r2SCAN meta-GGA predicts that Ni7Pr (#12) has a shear modulus of 55 GPa and a Young's modulus of 148 GPa.

DFT (PBEsol) predicts that potassium metaniobate (KNbO3) (#14) has a bulk elastic modulus of 43 GPa. As measured, KNbO3 (orthorhombic, Amm2) has a bulk modulus of 143 GPa (300 K, isothermal, Murnaghan fit to 12 GPa, high-pressure X-ray diffraction).

r2SCAN meta-GGA predicts that a neutral V_O center in SnTi4O10 (#2) has a change in total cell magnetization due to one vacancy of 0.00 μB.

r2SCAN+rVV10 gives OsAlNCl6 (#7) a theoretical density of 3.02 g/cc, a signed distance to the hull of all other phases (positive above) of 170 meV atom⁻¹ and a cohesive energy of 3.69 eV per atom.

r2SCAN meta-GGA gives the (210) surface of Na2MoO4 (Fd-3m) a surface energy per unit area of 0.62 J/m2.

r2SCAN+rVV10 predicts that Ba2PdH4 (P1) has a volume per atom of 17.8 Å³/atom.

band alignment in G0W0 (on r2SCAN's bands) gives the (111) facet of Ga2NaKTe4 (#15) (against: water) (remark: a learned potential puts a cut that couldn't be used 0.07 J/m² lower) a G0W0 ionization potential of 5.74 eV, an electron affinity χ at the G_0W_0 level of 3.34 eV, a CBM energy above the H⁺/H₂ redox level at pH 7 (G₀W₀) of 0.68 eV, a G0W0 driving force for oxygen evolution at pH 7 of 0.49 eV and a G₀W₀ minimum band-edge margin for overall water splitting at neutral pH on the lowest-energy surface of 0.49 eV.

DFT (PBEsol) gives Zr4SrN5 (#12) a volume per atom of 12.7 Å³/atom.

the study of a defect (r2SCAN, against HSE06's band edges) predicts that interstitial F in Al2TeO6 (P321) has a defect formation energy (DFE) with E_F at the center of the band gap, under defect-favoring growth conditions of 5.37 eV and a mid-gap formation enthalpy ΔH_f of the F interstitial (Δμ_F = 0 relative to the element) of 2.25 eV.

DD-RSH-CAM with spin-orbit coupling predicts that BeGa2O4 (Fd-3m) has a calculated band-gap energy of 7.49 eV.

r2SCAN+rVV10 predicts that r-boron nitride has a volume per atom of 8.8 Å³/atom. As measured, BN (F-43m) has a volume of 5.91 Å³/atom (diffraction).

r2SCAN meta-GGA predicts that Y7TcSi8O28 (P1) has an E_f of -3.31 eV per atom.

HSE06 hybrid DFT gives CsScTeSe (P21/m) a calculated lowest direct bandgap of 1.65 eV and a calculated band gap including spin-orbit coupling of 1.47 eV.

r2SCAN+rVV10 gives corundum-type In2O3 (R-3c) an E_f of -1.89 eV per atom. As measured, In2O3 (R-3c) has a formation enthalpy of -925.92 kJ/mol, or -1.9193 eV/atom (α, 298 K).

r2SCAN meta-GGA predicts that MgNi8Pt19Ag8 (P-3m1) (remark: the magnetic order is undecided) has a net magnetization of 0.00 μB/atom.

r2SCAN meta-GGA predicts that the (01-12) facet of Ti8ScO6 (#164) has a surface energy per unit area of 1.70 J/m2.

HSE06 hybrid DFT predicts that Al2PdBr8 (#12) has a calculated lowest direct bandgap of 2.75 eV.

r2SCAN meta-GGA predicts that Ta2SiC (#194) has a shear modulus of 121 GPa and a Young's modulus of 309 GPa.

r2SCAN meta-GGA gives Ru3Be (R-3m) a volume per atom of 12.5 Å³/atom.

r2SCAN meta-GGA predicts that MnMoNbZr3Ge3 (#71) has a volume per atom of 17.9 Å³/atom.

r2SCAN meta-GGA predicts that the (201) facet of Nb35MgN18 (#8) has a surface energy per unit area of 2.67 J/m2.

r2SCAN meta-GGA predicts that the (11-20) facet of GaRh2Mg (#194) has a work function of 4.50 eV.

r2SCAN meta-GGA gives Zn2Mn10C5 (#12) a maximum local magnetic moment of 2.73 μB, a saturation magnetisation μ_0M_s of 1.63 T, a magnitude of the spin polarisation of the Fermi-level density of states of 39 % and a lowest energy among non-FM spin configurations, referenced to FM of 23 meV per magnetic atom.

r2SCAN meta-GGA gives CoY2Se (#63) a maximum local magnetic moment of 1.57 μB, a saturation magnetisation μ_0M_s of 0.00 T, a magnitude of the spin polarisation of the Fermi-level density of states of 0.00 % and a lowest energy among non-FM spin configurations, referenced to FM of -54 meV per magnetic atom.

r2SCAN meta-GGA predicts that HfTa2Co2CuInSn2 (Imm2) has a volume per atom of 18.0 Å³/atom.

HSE06, as a correction to r2SCAN predicts that the (010) facet of IrSrBa2O6 (#12) (remark: about 1.9 eV less on a face of like energy) has an electron affinity (EA) from the HSE06 hybrid functional of 3.81 eV and an IP_HSE06 of 5.72 eV.

r2SCAN meta-GGA gives AlPtNb (#216) a net magnetization of 0.00 μB/atom.

HSE06 hybrid DFT predicts that Rb2CdO2 (Pbcn) has a calculated band-gap energy of 2.68 eV.

r2SCAN+rVV10 predicts that Ga3LaTe6 (#140) has a shear modulus of 14 GPa and a Young's modulus of 36 GPa.

RPA, on RPBE's structures gives the (110) facet of L10 GaTi (#123) (sites: 2) a RPA adsorption energy of CO of -1.14 eV.

r2SCAN meta-GGA predicts that the (221) facet of trinickel silicide (Ni3Si) (#221) (NSP calculation) has a work function of 4.76 eV.

learned potential, on a structure that it relaxed and DFT didn't predicts that the (01-12) facet of Hf8BC3N4 (#166) has a H adsorption energy from a machine-learned potential (geometry optimized with that potential, not DFT) of -0.47 eV, a N adsorption energy from a machine-learned potential (geometry optimized with that potential, not DFT) of -0.81 eV and an adsorption energy of H relative to that of N from a machine-learned potential, on a structure relaxed with that potential rather than DFT of 0.34 eV.